Calculated properties

When orthorhombic RuV<sub>5</sub> [Cmmm] is calculated with SG4, the heat of formation is -0.23 eV per atom.
We ran MS-PBEl on rutile O<sub>2</sub>Sn and found that its volume per atom is 12.4 Å³ per atom. As measured, O2Sn (P42/mnm) has a volume of 11.92 Å³/atom (diffraction).
When CuAlTe2 [I-42d] (+3% biaxial strain in the (100) plane) is calculated with HSE06 hybrid DFT, the computed VBM–CBM gap is 1.99 eV. Measurements on unstrained CuAlTe2 (I-42d) find a band gap of 2.06 eV (approximate).
When monoclinic C<sub>4</sub>GePb<sub>5</sub> [Cm] is calculated with PET-OMAD-S (machine-learned potential), the B<sub>0</sub> is 75 GPa.